DFT results

## MoW3 (space group I4/mmm)
PBEsol + SOC results
highest phonon energy: 32 meV

## GaHo3S6 (space group Cmc21), T/K = 600
DFT-r2SCAN results
frequency below which heat is carried in 100 nm grains (50%): 43 cm-1
frequency below which heat is carried in 100 nm grains (90%): 109 cm-1

## ScPSe2S2 (space group P-1)
r²SCAN + SOC results
undoped Seebeck coefficient (900 K): -292 μV/K

## Ba3As2P (space group P-62m), holes
r²SCAN + SOC results
remark: The undoped crystal's own electrons and holes change the coefficient by 10 μV/K or more up to 10¹⁸ per cm³ at 600 K and up to 10²⁰ at 900 K, and the second set's often at heavier doping and lower temperature too. Those values, of which some even have their sign reversed, hang on the gap, and on giving electrons and holes the same relaxation time. r2SCAN usually makes a gap too narrow. HSE06 gives these bands a gap of 0.91 eV
Seebeck coefficient at 900 K (doping 1e+18 per cm³): -354 μV/K
Seebeck coefficient at 900 K (doping 1e+19 per cm³): -136 μV/K
Seebeck coefficient at 900 K (doping 1e+20 per cm³): 366 μV/K
Seebeck coefficient at 900 K (doping 1e+21 per cm³): 214 μV/K

## TiBa2O4 (space group P21/c), XPS Ti 2p signal, reference: titanium, in space group 194
DFT-r2SCAN results
binding energy from the valence band top: 453.92 eV
binding energy shift: 0.12 eV
initial state part of the shift: -2.33 eV
screening part of the shift: 2.45 eV

## PtAg2F6 (space group R-3)
r²SCAN+rVV10 results
isochoric specific heat at 298 K: 0.365 J/(g K)

## ScBiO3 (space group R3c)
DFT-r2SCAN results
remark: signs depend on the cell's orientation
piezoelectric strain coefficient (d15): 114 pC/N
piezoelectric strain coefficient (d22): 40.2 pC/N
piezoelectric strain coefficient (d31): 9.9 pC/N
piezoelectric strain coefficient (d33): 18.9 pC/N

## baddeleyite-type NbON (space group P21/c), at 600 K
DFT-r2SCAN results
lattice thermal conductivity within one 100 nm grain (a): 6.5 W/(m K)
lattice thermal conductivity within one 100 nm grain (b): 7.4 W/(m K)
lattice thermal conductivity within one 100 nm grain (c): 7.1 W/(m K)

## TbO2H2Cl (space group P21/m)
r²SCAN+rVV10 results
volume: 11.5 Å³ per atom
lab value: volume 11.88 Å³/atom (140 K, diffraction)

## LiMg(NH3)2(BH4)3 (space group P63/m)
DFT-r2SCAN results
percent change of axes for 1 percent of volume (a): 0.30
percent change of axes for 1 percent of volume (c): 0.39

## HfCa6S8 (space group Fm-3m)
DFT-r2SCAN results
remark: without LO-TO splitting
highest zone-center phonon: 309 cm⁻¹

## Li2PbO3 (space group C2/c)
DFT-r2SCAN results
rms displacement at 298 K (O, a): 0.108 Å
rms displacement at 298 K (O, b): 0.099 Å
rms displacement at 298 K (O, c): 0.109 Å